VMo2TaC4 (space group R3m, No. 160), biaxial ε∥ = -3%, (10-10) plane
functional: DFT-PBE
average volume per atom: 9.9 A^3/atom

Au4InP (space group F-43m, No. 216)
functional: DFT-PBEsol
average volume per atom: 19.2 A^3/atom

TaGe (space group F-43m)
functional: DFT-PBEsol
average volume per atom: 24.3 A^3/atom

SnSiO4 (space group Pmma, No. 51)
functional: PET-MAD-S 1.6 (machine-learned potential)
average volume per atom: 22.0 A^3/atom

AlB5N6 (space group R3, No. 146)
functional: DFT-PBEsol
average volume per atom: 6.6 A^3/atom

Ca2Cd3As3 (space group P4mm, No. 99)
functional: SevenNet-0 (machine-learned potential)
remark: doubtful: it relaxed to a cell whose proportions differ from the given one's by over 8%
average volume per atom: 23.8 A^3/atom

RuRh (space group C2), +0.5% biaxial strain in the (010) plane
functional: DFT-PBEsol
average volume per atom: 13.5 A^3/atom

CaZrRh2In10 (space group Pmmm, No. 47), uniaxial [001] strain of -2.4%
functional: DFT-PBE
average volume per atom: 22.8 A^3/atom

high-temperature clinoenstatite (magnesium metasilicate), biaxial ε∥ = +0.5%, (010) plane
functional: rigid-ion Morse (force field)
average volume per atom: 11.1 A^3/atom
lab value: unstrained MgSiO3 (Pbca): volume = 10.40 Å³/atom (diffraction)

Al4HfZrC5 (space group R3m), -3% biaxial strain in the (0001) plane
functional: PET-MAD-S 1.6 (machine-learned potential)
average volume per atom: 11.3 A^3/atom

GeBi2I2 (space group R-3m, No. 166), biaxial ε∥ = +1.2%, (0001) plane
functional: PBE+D3(BJ)
average volume per atom: 34.0 A^3/atom

Si5C3 (space group Pm, No. 6), uniaxial [100] strain of -1%
functional: DFT-r2SCAN
average volume per atom: 12.6 A^3/atom

rock-salt TiN (space group Fm-3m)
functional: DFT (LDA)
average volume per atom: 9.1 A^3/atom
lab value: volume = 9.51 Å³/atom (diffraction)

Ca3In (space group Fm-3m), +2% biaxial strain in the (001) plane
functional: DFT-r2SCAN
average volume per atom: 33.2 A^3/atom

ilmenite cadmium metatitanate (space group R-3, No. 148)
functional: DFT-PBE
average volume per atom: 12.2 A^3/atom
lab value: volume = 11.85 Å³/atom (diffraction)

MgIn4P4O (space group P-43m, No. 215)
functional: MACE-MPA-0 (machine-learned potential)
average volume per atom: 20.9 A^3/atom

PdCo2 (space group P-3m1)
functional: PET-OMat-S (machine-learned potential)
average volume per atom: 12.6 A^3/atom

Lu3PbS4 (space group Pm-3m)
functional: DFT-PBE
average volume per atom: 21.4 A^3/atom

cubic CaZrO3 (space group Pm-3m), at 1.5 GPa
functional: DFT-r2SCAN
average volume per atom: 13.8 A^3/atom
lab value: CaZrO3 (Pm-3m) at ambient pressure: volume = 12.99 Å³/atom (diffraction)

In3ScN4 (space group Pm, No. 6)
functional: PET-OMat-S (machine-learned potential)
average volume per atom: 15.7 A^3/atom

GaIn3N4 (space group Pm, No. 6)
functional: DFT-r2SCAN
average volume per atom: 14.5 A^3/atom

tetragonal lanthanum oxide chloride, biaxial ε∥ = +3%, (001) plane
functional: AM05
average volume per atom: 19.6 A^3/atom
lab value: unstrained LaOCl (P4/nmm): volume = 19.47 Å³/atom (293 K, diffraction)

Pb2Cd3ZnSe6 (space group P4/mmm, No. 123), under an applied pressure of 1.5 GPa
functional: PET-OMAD-S (machine-learned potential)
average volume per atom: 23.3 A^3/atom

dinickel germanide (space group P63/mmc, No. 194)
functional: PET-OMat-S (machine-learned potential)
average volume per atom: 11.8 A^3/atom